Simulation summary

vdW-DF-cx predicts that cubic NbMo in No. 221 has a calculated band gap of 0.00 eV.
HSE06@PBE gives LaH2F in P6/mmm (-3% uniaxial strain along [11-20]) a calculated smallest direct gap of 3.130 eV.
GLLB-SC predicts that orthorhombic ScB2N3 in No. 42 has a hole mass (harmonic mean over directions) of 1.655 m_e.
SevenNet-0+D3(BJ) (machine-learned potential) gives monoclinic MgZnCl4 in No. 10 a shear modulus (Hill average) of 11.35 GPa, a Young's modulus (Hill average) of 28.98 GPa and a Poisson's ratio (Hill average) of 0.276.
MACE-MPA-0 (machine-learned potential) gives CdO in F-43m a volume of 17.1 Å³ per atom. Experimentally, CdO (Fm-3m) has a volume of 12.94 Å³/atom (diffraction).
PET-OMAD-S (machine-learned potential) predicts that InGaAl2Sb4 in Pm (-1.5% uniaxial strain along [001]) has a volume of 30.0 Å³ per atom.
revTPSS predicts that tetragonal ZrNbO4 in No. 115 (-1.5% isotropic strain within the (001) plane) (remark: doubtful: the average over energy may be far from the value at the Fermi level itself, and can even change the other way) has a density of states within about 0.2 eV of the Fermi level of 0.639 states/eV per atom.
MACE-MPA-0 (machine-learned potential) gives cubic PdGeAs in No. 216 a bulk modulus of 83 GPa.
MACE-MPA-0 (machine-learned potential) gives monoclinic CoNiCuAl3 in No. 6 a volume of 12.2 Å³ per atom.
DFT (r2SCAN) predicts that rhombohedral Ti3TlNi4O12 in No. 148 has a net magnetic moment of 0.35 μB per atom.
PET-OMAD-S (machine-learned potential) gives tetragonal ScCu2 in No. 139 (pressure: 15 GPa) a volume of 13.0 Å³ per atom.
DFT (LDA) predicts that triclinic Hf4SO7 in No. 1 (+1% uniaxial strain parallel to [010]) has a volume of 11.5 Å³ per atom.